Simulation summary

chalcopyrite CdSiP2, +1.5% strain along the [100] axis, no transverse cell relaxation; N12; calculated band gap: 1.5 eV; vs lab value: unstrained CdSiP2 (I-42d): band gap 2.2 eV
BaCaGe4Se10 [P1]; r²SCAN; lowest ω_opt(Γ) (< 0 if imaginary): 33.74 cm⁻¹
SiO2 [R32], under 5 GPa pressure; GGA-PBEsol; average volume per atom: 15 Å³/atom; vs lab value: SiO2 (P3221) at ambient pressure: volume 13.03 Å³/atom (diffraction)
BaPbI [R-3m]; MACE-MPA-0+D3(BJ) (machine-learned potential); elastic stiffness c44: 7.64 GPa; Poisson's ratio (Voigt–Reuss–Hill average): 0.257
RuNi2Ge4 [R-3m]; r²SCAN; lowest ω_opt(Γ) (< 0 if imaginary): 98.29 cm⁻¹
LaPt3B [P4mm]; HSE; calculated band gap: 0.0 eV
Li2HfBr6 [P-31m]; HSE06+D3; unit cell dimension a: 6.665 Å; lattice parameter c: 6.451 Å; density: 4.495 g/cm³; average nearest-neighbour interatomic distance: 2.630 Å
TaPt [P4/mmm]; DFT-LDA; average volume per atom: 16 Å³/atom
YNbO4 [C2/m]; GGA-PBEsol; average volume per atom: 15 Å³/atom; vs lab value: YNbO4 (C2/c): volume 12.22 Å³/atom (diffraction)
Mg4S2SeTe [Cm]; MACE-MPA-0 (machine-learned potential); lowest ω_opt(Γ) (< 0 if imaginary): 53.02 cm⁻¹
PtS [P42/m], under uniaxial strain of -1.5% in the [110] direction; PET-MAD-S 1.6 (machine-learned potential); strain energy: 1.752 meV atom⁻¹; uniaxial stress (+ tensile, − compressive): -2.117 GPa
Rh5Ge3 [Cmmm]; GGA-PBEsol; average volume per atom: 14 Å³/atom
Ag2HgSiTe4 [I-42m]; OFR2; formation energy per atom: -0.1 eV atom⁻¹
NaTlInNbTe4 [I222]; HSE; calculated band gap: 1.5 eV
MgGeN2 [I-42d], under 6 GPa pressure; PET-OMat-S (machine-learned potential); average volume per atom: 12 Å³/atom
LaIr3Rh2 [P6/mmm]; HSE (remark: doubtful: it includes the strain energy of another functional's geometry); formation energy per atom: -0.4 eV atom⁻¹
Ti3Ga2 [R-3m]; GGA-PBEsol; elastic stiffness c13: 69.79 GPa; elastic stiffness c33: 209.2 GPa; elastic stiffness c44: 74.02 GPa; maximum atom-resolved spin moment: 0.338 μB; Poisson's ratio (Voigt–Reuss–Hill average): 0.325; isotropic aggregate V_P: 5.667 km s⁻¹
MgGa2S2Te2 [C2]; GGA-PBEsol (remark: without LO-TO splitting); maximum zone-center phonon frequency (no LO-TO splitting): 326 cm⁻¹
Mg3Ga2O6 [R3m]; MACE-MPA-0 (machine-learned potential); shear modulus (VRH average): 45.58 GPa; isotropic Young's modulus in the Voigt–Reuss–Hill (VRH) scheme: 123.6 GPa; elastic stiffness c11: 205.8 GPa; elastic stiffness c12: 137.8 GPa; elastic stiffness c13: 89.69 GPa; elastic stiffness c33: 242.9 GPa
TiV3O6 [R3]; r²SCAN; net magnetic moment μ: 0.7 Bohr magnetons per atom
TiSiC2 [P3m1]; HSE; calculated lowest direct bandgap: 1.744 eV
Mg4Cu3AgSb4 [P-43m]; r²SCAN; isotropic aggregate V_P: 4.561 km s⁻¹; isotropic aggregate V_S: 2.533 km s⁻¹; elastic Debye temperature θ_D: 306.8 K
SC16 GaAs, under uniaxial strain of +3% in the [001] direction; SevenNet-l3i5 (machine-learned potential); average volume per atom: 22 Å³/atom; vs lab value: unstrained GaAs (F-43m): volume 22.59 Å³/atom (diffraction)
PbSc2SnO6 [R3]; GGA-PBEsol; bulk modulus B: 146 GPa